{"formula": "NaCd2InBr6", "sg": "R3", "xc": "MACE-MPA-0 (machine-learned potential)", "K0 [GPa]": 22}
{"formula": "Sr2CaO3", "sg": "P-3m1", "xc": "HSE06 hybrid DFT", "computed VBM–CBM gap [eV]": 4.85}
{"formula": "Na2Pt3Te4", "sg": "Fmmm", "xc": "PET-MAD-S 1.6 (machine-learned potential)", "atomic volume [Å³/atom]": 26.7}
{"formula": "Y2ZnGe3", "sg": "P-6m2", "xc": "DFT (PBEsol)", "formation enthalpy [eV atom⁻¹]": -0.67}
{"formula": "GaB4As4Sb", "sg": "Imm2", "case": "on the lattice of GaB4P4Sb", "xc": "PET-MAD-S 1.6 (machine-learned potential)", "lowest zone-center optical phonon frequency (negative if imaginary) [cm⁻¹]": 82.10}
{"formula": "Sr2AuO2I", "sg": "R-3m, No. 166", "xc": "DFT (PBEsol)", "K0 [GPa]": 49}
{"formula": "hexagonal gadolinium(III) oxide", "sg": "P-3m1, No. 164", "case": "(10-10)-plane biaxial strain: -1.2%", "xc": "HISS", "remark": "doubtful: the k-points may have missed a band edge, or a crossing of bands", "computed VBM–CBM gap [eV]": 6.25, "measured": "unstrained Gd2O3 (Ia-3): band gap 5.3 eV (approximate)"}
{"formula": "Mg2PtPd", "sg": "P4/mmm, No. 123", "xc": "HSE06 hybrid DFT", "mean density of states in a window of roughly ±0.2 eV centred on EF [states/eV per atom]": 0.178, "⟨vF⟩ [10⁵ m/s]": 13.41}
{"formula": "strontium aluminate (SrAl2O4)", "sg": "Pnma, No. 62", "case": "constrained to the CaAl2O4 lattice", "xc": "r²SCAN+D3(BJ)", "lowest zone-center optical phonon frequency (negative if imaginary) [cm⁻¹]": 121.1, "orientationally averaged electronic relative permittivity εr,∞": 3.393, "mean long-wavelength refractive index": 1.842, "measured": "unstrained SrAl2O4 (P21): refractive index 1.649 (at 589 nm, least principal value)"}
{"formula": "CdZn3S3Se", "sg": "R3m, No. 160", "xc": "Stillinger-Weber (force field)", "K0 [GPa]": 82}
{"formula": "AgGaSn", "sg": "Fmmm, No. 69", "xc": "r2SCAN meta-GGA", "mean density of states in a window of roughly ±0.2 eV centred on EF [states/eV per atom]": 0.380, "intraband plasma frequency ωp (isotropic average) [eV]": 7.187, "orientation-averaged ρλ product [10⁻¹⁶ Ω m²]": 10.55}
{"formula": "Ca2AuAg", "sg": "P4/mmm", "xc": "LAK", "formation enthalpy [eV atom⁻¹]": -0.53}
{"formula": "Ta4Mo3", "sg": "P6/mmm, No. 191", "xc": "HSE06 hybrid DFT", "mean density of states in a window of roughly ±0.2 eV centred on EF [states/eV per atom]": 0.674}
{"formula": "hexagonal-diamond germanium", "case": "under uniaxial strain of -2% in the [1-100] direction", "xc": "r2SCAN meta-GGA", "remark": "without LO-TO splitting", "top zone-centre optical mode [cm⁻¹]": 301, "measured": "unstrained Ge (4-layer polytype, P63/mmc): highest zone-centre phonon 299 cm⁻¹ (powder, Raman)"}
{"formula": "TiTa2C2", "sg": "Immm", "xc": "r²SCAN+SOC", "formation enthalpy [eV atom⁻¹]": -0.77}
{"formula": "fluorite-type strontium chloride", "xc": "DFT (PBEsol)", "a [angstrom]": 6.906, "volumetric mass density [g cm⁻³]": 3.196, "average nearest-neighbor distance [angstrom]": 2.990, "mean interatomic distance between strontium and its 8 nearest neighbouring atoms [angstrom]": 2.990, "measured": "a = 6.98 Å (C1 (fluorite or antifluorite type)), density 3.094 g/cm³"}